Crystal & Space group & Case & Method & Result & experiment \\
\hline
Sb2FeAlO6 & C2/m & - & MACE-MPA-0 (machine-learned potential) & lowest optical phonon at the zone centre (negative if imaginary) -269.2 cm⁻¹ & - \\
ordered Al0.5Ga0.5N & P4/mmm & [110] axis strained uniaxially by +0.5% & PBEsol & lowest optical phonon at the zone centre (negative if imaginary) 216.5 cm⁻¹; mean electronic relative permittivity 6.512 & Al0.5Ga0.5N (alloy, P63mc): electronic permittivity = 4.4 (film, in the basal plane, infrared ellipsometry) \\